Calculated properties

CuCrF5 (Pnma, no. 62) by PBE+U → highest spin magnetic moment among all atomic sites 2.960 μ_B
GaBNSb (P-6m2) by r2SCAN+D4 → near-Fermi-level density of states (DOS, window half-width ≈ 0.2 eV) 0.050 states/eV per atom
TaNb2C3 (Immm, no. 71), under uniaxial strain of -1.5% in the [001] direction by PET-OMat-S (machine-learned potential) → V/N 11 A^3/atom
La3Mg (Pm-3m, no. 221) by r2SCAN+D3(BJ) → V/N 33 A^3/atom
MnFe4Pd5 (P2/m) by MACE-MPA-0 (machine-learned potential) → lowest optical-branch frequency at the BZ center (negative for an imaginary mode) 80.88 cm⁻¹
ordered Zn0.25Hg0.75Se (P-43m, no. 215) by GGA-PBE → ρ_calc 7.073 g/cm³, average nearest-neighbor distance 2.584 Å, lattice constant a 6.134 Å, average distance from the Hg site to its 4 nearest neighbors 2.709 Å
ordered PbS0.25Se0.25Te0.5 (Fmmm, no. 69) by PET-OMat-S (machine-learned potential) → polycrystalline shear modulus in the Voigt-Reuss-Hill approximation 20.16 GPa, modulus of elasticity (Hill average) 52.32 GPa, largest normal-mode wavenumber at the simulation cell's Brillouin-zone center 155.5 cm⁻¹, energy relative to the Pmm2 ordering -1.118 meV per atom
Li2SbOF5 (P31), -0.8% biaxial strain in the (0001) plane by HSE06@PBE → theoretical smallest valence-to-conduction band gap at the same k-point 4.477 eV
ordered Hf0.5Ti0.5CuGe (Cmmm, no. 65) by PBE+SOC → theoretical E_g 0.0 eV
ZrS2 (P-3m1) by LDA → bulk modulus B 46 GPa; vs experiment: bulk modulus = 32.7 GPa (powder, synchrotron XRD without pressure medium)
RhNiCu (P3m1, no. 156), lattice fixed to that of CoNiCu by vdW-DF2 → theoretical E_g 0.0 eV
Mg3Ti2O7 (Cmc21) by r²SCAN → formation enthalpy -3.2 eV/atom
Ni2CoPd (P-6m2, no. 187) by rSCAN (remark: doubtful: it includes the strain energy of another functional's geometry) → formation enthalpy 0.1 eV/atom
CoRhAl (Pmmm, no. 47) by SevenNet-0 (machine-learned potential) → V/N 16 A^3/atom
Ba2YPaO6 (Fm-3m, no. 225), pressurized to 5 GPa by r²SCAN (remark: doubtful) → directional harmonic mean hole mass ⟨1/m_h*⟩⁻¹ 0.979 mₑ
rock-salt BaTe (Fm-3m) by PET-OMat-S (machine-learned potential) → V/N 45 A^3/atom; vs experiment: volume = 42.62 Å³/atom (diffraction)